* AgPS [Pnma], +2.4% biaxial strain in the (001) plane, other dimensions held: PET-OMAD-S (machine-learned potential) lowest optical phonon at the zone centre (negative if imaginary) 26.96 cm⁻¹
* Nb2W5 [R-3m], +0.5% biaxial strain in the (0001) plane: vdW-DF3-opt2 density of states within about 0.2 eV of the Fermi level 0.401 states/eV per atom, energy relative to the unstrained cell 0.758 meV/atom, mean in-plane stress, positive in tension 2.083 GPa
* AlSb [F-43m], -2% uniaxial strain along [111]: DFT (LDA) computed band gap 0.93 eV [lab value: unstrained AlSb (F-43m): band gap = 1.63 eV (300 K, bulk)]
* KSrRhF6 [P312, no. 149]: r²SCAN-L computed smallest direct gap 2.272 eV
* ordered Ge0.3Si0.7 [Imm2, no. 44], +1% uniaxial strain along [010]: Tersoff (force field) energy relative to the unstrained cell 0.921 meV/atom, uniaxial stress, positive in tension 1.432 GPa
* WPtAu [P4/nmm, no. 129]: DFT-HSE06 lowest optical phonon at the zone centre (negative if imaginary) 34.50 cm⁻¹
* RhAg4 [I4/m, no. 87], +2.4% uniaxial strain along [001], other dimensions held: DFT-PBEsol (remark: without LO-TO splitting) highest zone-center phonon frequency 174 cm⁻¹
* ZrIr5P [P4/mmm, no. 123]: DFT-HSE06 formation energy -0.77 eV per atom
* MnCoZn4 [P4/mmm, no. 123]: DFT-PBEsol density of states within about 0.2 eV of the Fermi level 0.556 states/eV per atom, spin polarisation near the Fermi level -16.53 %, largest spin moment on one atom 2.633 μB
* Rh3In4 [R-3m, no. 166]: HISS density of states within about 0.2 eV of the Fermi level 0.364 states/eV per atom
* TiIrRhAl6 [P4mm, no. 99]: HISS density of states within about 0.2 eV of the Fermi level 0.379 states/eV per atom
* TaRhCo [P63/mmc, no. 194], +3% biaxial strain in the (0001) plane: MACE-MPA-0 (machine-learned potential) volume 14.5 Å³ per atom
* MoSi2-type Ti2Pd, -4.5% biaxial strain in the (100) plane: DFT-PBEsol lowest optical phonon at the zone centre (negative if imaginary) 167.2 cm⁻¹
* Ta2O5 [Pbam]: DFT-HSE06 computed smallest direct gap 4.558 eV, energy relative to the Cmmm structure 74.33 meV/atom [lab value: Ta2O5 (Amm2): band gap = 4.0 eV (powder, diffuse reflectance)]
* NaErO2 [I41/amd, no. 141]: LDA+U largest spin moment on one atom 2.943 μB
* TiGe2O6 [P-31m, no. 162]: DFT-PBEsol mean electron effective mass 1.25 electron masses
* ZrPtS3Te [P3m1]: HSE06+D3(BJ) computed band gap 0.29 eV
* ordered Mg0.25Hg0.75S [P-43m, no. 215]: DFT (LDA) Poisson's ratio (Hill average) 0.386, longitudinal speed of sound in a polycrystal 3.640 km/s, transverse speed of sound in a polycrystal 1.567 km/s, elastic Debye temperature 183.0 K
* ordered Mg0.25Cd0.75Se0.25S0.75 [R3m, no. 160]: MACE-MPA-0 (machine-learned potential) formation energy -0.82 eV per atom
* ordered In0.25Ga0.25Al0.5N [I-4, no. 82]: DFT-r2SCAN (remark: without LO-TO splitting) highest zone-center phonon frequency 724 cm⁻¹
* ordered Zn2BiI0.5Br0.5 [I-4, no. 82]: M06-SX computed smallest direct gap 0.872 eV
* Pb2GeTe2F2 [P-4m2, no. 115]: BLYP computed smallest direct gap 0.694 eV
* Mg2HgN2 [I4/mmm]: PET-OMat-S (machine-learned potential) (remark: without LO-TO splitting) highest zone-center phonon frequency 624 cm⁻¹
* GdMoN3 [Cmcm]: PBEsol+SOC net magnetic moment 1.39 μB per atom